First-principles data

Crystal; Space group; Case; Method; Remark; Result; measured
Li3MgMo2Pd18; I4mm; -; r2SCAN; -; density of states within about 0.4 eV of the Fermi energy 0.842 states/eV per atom; -
WTaCo8Al2; P3m1; -; HISS; -; theoretical bandgap energy 0.0 eV; -
SrMoW5S8; P1; -; revTPSS; -; density of states within about 0.4 eV of the Fermi energy 0.427 states/eV per atom; -
HfGeO4; I-4m2; -; HSE06; -; theoretical bandgap energy 4.8 eV; -
Mo2InGaO8; Imm2; at 7.5 GPa; WC; -; magnetic moment per atom 0.1 Bohr magnetons per atom; -
RhPt5; P4/mmm; +4.5% biaxial strain in the (001) plane, other dimensions held; r2SCAN; -; "average nearest-neighbor distance 2.824 angstrom; minimum first-shell distance around Pt 2.785 angstrom; d_max from Pt to its first coordination shell 2.893 angstrom"; -
MgMnSn2O6; R3; -; r2SCAN; -; maximum atom-resolved spin moment 4.339 Bohr magnetons; -
Rh; Fm-3m; -1% biaxial strain in the (110) plane; r2SCAN; -; average volume per atom 14 Å3/atom; unstrained Rh (Fm-3m): volume 13.75 Å³/atom (diffraction)
phenanthrene (C14H10); -; at 6 GPa; r²SCAN+D3(BJ); without LO-TO splitting; maximum zone-center phonon frequency (no LO-TO splitting) 3280 1/cm; C14H10 (P21) at ambient pressure: highest zone-centre phonon 3088 cm⁻¹ (295 K, Raman scattering)
Sc7V2Te2; Imm2; -; r2SCAN; -; magnetic moment per atom 0.5 Bohr magnetons per atom; -
AgAu3Ge; C2/c; on the lattice of AgAu3Sn; PBEsol; -; "average nearest-neighbor distance 2.879 angstrom; mean distance d_avg of the 12 nearest atoms from the Ge site 2.946 angstrom"; -
Ni2Ru7; Immm; -; PET-OMat-S (machine-learned potential); -; enthalpy of formation 0.1 eV per atom; -
In3Al3P5Sb; P3m1; +1.5% biaxial strain in the (10-10) plane; TM; -; density of states within about 0.4 eV of the Fermi energy 0.092 states/eV per atom; -
MgCdS2; P-4m2; -; HSE06; -; "elastic tensor component C33 71.65 GPa; elastic tensor component C44 29.51 GPa; VRH Poisson's ratio 0.352; vL (polycrystal) 4.986 km/s; polycrystalline shear wave velocity 2.383 km/s; elastic-constant Debye temperature TD 276.4 K"; -
calcium ferrite-type CaAl2O4; Pnma; +1.5% biaxial strain in the (001) plane; PET-OMat-S (machine-learned potential); -; "elastic strain energy 4.788 meV atom⁻¹; mean in-plane stress (negative in compression) 5.110 GPa"; -
Sc5SnTe4; I4/m; -; PBEsol; -; density of states within about 0.2 eV of the Fermi energy 0.578 states/eV per atom; -
YTiF6; Fm-3m; -; PBEsol+DMFT; -; theoretical bandgap energy 2.7 eV; -
Cu4Al2InBS8; C2; +0.5% biaxial strain in the (001) plane; DD-r²SCANH; -; theoretical bandgap energy 2.7 eV; -
ZrTiIr; Imma; +1% biaxial strain in the (001) plane; PBEsol; -; average volume per atom 17 Å3/atom; -
PtS; P42/mmc; -; r2SCAN; -; average volume per atom 19 Å3/atom; volume 18.36 Å³/atom (diffraction)
YRu2Hg3; P6/mmm; -; PET-OMat-S (machine-learned potential); -; enthalpy of formation 0.3 eV per atom; -
Ti2NiAs; P21/m; -; MACE-MPA-0 (machine-learned potential); -; softest optical mode frequency at q = 0 (negative if unstable) 96.29 1/cm; -
Ti3Cu4; I4/mmm; +2.4% biaxial strain in the (001) plane; PET-OMat-S (machine-learned potential); -; average volume per atom 14 Å3/atom; unstrained Ti3Cu4 (I4/mmm): volume 13.86 Å³/atom (diffraction)
Cs3VO4; Imm2; -; LAK; -; average volume per atom 24 Å3/atom; -
TiCoAl2; P4/mmm; -; PBEsol; -; softest optical mode frequency at q = 0 (negative if unstable) 191.7 1/cm; -
NbCr3C4; Fmm2; -; r2SCAN; -; enthalpy of formation 0.0 eV per atom; -
ScGaN2; R-3m; -; r2SCAN; -; "density 5.675 g/cc; average nearest-neighbor distance 2.171 angstrom; unit cell dimension a 3.119 angstrom; lattice parameter c 14.87 angstrom; mean distance d_avg of the 6 nearest atoms from the Sc site 2.217 angstrom"; -
Gd2MoO6; I-42m; -; PET-OMat-S (machine-learned potential); -; average volume per atom 15 Å3/atom; -
LiLuTe2; R-3m; -; HSE06; -; enthalpy of formation -1.5 eV per atom; -
NbCo5; Cmmm; spins ferromagnetic; r2SCAN; -; "density of states within about 0.4 eV of the Fermi energy 0.758 states/eV per atom; spin polarisation near the Fermi level -56.29 %; maximum atom-resolved spin moment 1.778 Bohr magnetons"; -
Hg6ZnCd5Se4Te8; Fmm2; +1.2% shear strain between [100] and [010]; PBEsol; -; theoretical bandgap energy 0.0 eV; -
CuPd2In2; P-3m1; -; v2-sregTM; -; density of states within about 0.2 eV of the Fermi energy 0.418 states/eV per atom; -